Within r²SCANh, Zn15Ti16RuO48 [R3] is found to have a cell volume per atom of 10 Å³ per atom.

C1 N3 Ta4 [P-6m2, No. 187] was studied in DFT-r2SCAN, where its cell volume per atom equals 11 Å³ per atom.

Within DFT-r2SCAN, Hf6 N9 Sc1 [C2/m, No. 12] is found to have a cell volume per atom of 12 Å³ per atom.

YAu2 [I4/mmm] was studied in r²SCAN+rVV10, where its cell volume per atom equals 21 Å³ per atom.

Within HSE06+D3, cadmium hydroxide chloride [P-3m1, No. 164] is found to have a cell volume per atom of 15 Å³ per atom. When Cd(OH)Cl (P63mc) is measured, the volume is 14.87 Å³/atom (diffraction).

InGaTe2 [Pbca] was studied in DFT-r2SCAN, where its cell volume per atom equals 35 Å³ per atom.

Within DFT-r2SCAN, As3 B4 P1 [Pmn21, No. 31] is found to have a cell volume per atom of 13 Å³ per atom.

Within r²SCAN+rVV10, Cs1 I1 Sn15 Te15 [P1, No. 1] is found to have a cell volume per atom of 33 Å³ per atom.

Within DFT-r2SCAN, Br1 Gd3 O8 Si2 [Ima2, No. 46] is found to have a cell volume per atom of 14 Å³ per atom.

Au1 Mg2 Y1 [Cmcm, No. 63] was studied in DFT-r2SCAN, where its cell volume per atom equals 23 Å³ per atom.

Gd1 O48 Sn22 Ta1 [Cmm2, No. 35] was studied in DFT-r2SCAN, where its cell volume per atom equals 12 Å³ per atom.

CsY2Te3 [P63/mmc] was studied in r²SCAN+rVV10, where its cell volume per atom equals 35 Å³ per atom.

Within r²SCAN+rVV10, Cl10 Hf1 W3 [R-3, No. 148] is found to have a cell volume per atom of 29 Å³ per atom.

Within r²SCAN+U+rVV10, Mn4 O9 Pb1 [C2/m, No. 12] is found to have a cell volume per atom of 13 Å³ per atom.

calcium lanthanum sulphide [I-42d, No. 122] was studied in DFT-r2SCAN, where its cell volume per atom equals 24 Å³ per atom.

Within DFT-r2SCAN, tetragonal pentavanadium trisilicide is found to have a cell volume per atom of 13 Å³ per atom. In the lab, it shows a volume of 13.21 Å³/atom (diffraction).

B4Se3S3 [P-62c] was studied in optB86b-vdW, where its cell volume per atom equals 23 Å³ per atom.

Within r²SCAN+rVV10, Ba1 Cu1 N1 [P42/mmc, No. 131] is found to have a cell volume per atom of 19 Å³ per atom. As measured, Ba1 Cu1 N1 (C2/c) has a volume of 20.67 Å³/atom (diffraction).

tantalum(IV) carbide [P63/mmc, No. 194] was studied in DFT-r2SCAN, where its cell volume per atom equals 11 Å³ per atom. As measured, TaC (Fm-3m) has a volume of 11.04 Å³/atom (diffraction).

Er1 O19 Ta7 [P-6c2, No. 188] was studied in DFT-r2SCAN, where its cell volume per atom equals 12 Å³ per atom.

Cs1 Cu7 Sn8 [P-3m1, No. 164] was studied in r²SCAN+rVV10, where its cell volume per atom equals 21 Å³ per atom.

Rb2SrB3CN2 [C2] was studied in r²SCAN+rVV10, where its cell volume per atom equals 26 Å³ per atom.

tungsten dinitride [P6422, No. 181] was studied in r²SCANh, where its cell volume per atom equals 21 Å³ per atom. Experimentally, WN2 (R-3m) has a volume of 13.18 Å³/atom (diffraction).

Within DFT-r2SCAN, Al1 C2 Nb4 [Cmcm, No. 63] is found to have a cell volume per atom of 14 Å³ per atom.